n = 3 Ruddlesden-Popper Ba4Pb3O10: theory against experiment

### Lattice constant c
| source | value | notes |
|---|---|---|
| r2SCAN meta-GGA | 30.38 Å | calculated |
| expt. | 30.217 Å | neutron powder diffraction |

### Lattice constant a
| source | value | notes |
|---|---|---|
| r2SCAN meta-GGA | 4.308 Å | calculated |
| expt. | 4.287 Å | neutron powder diffraction |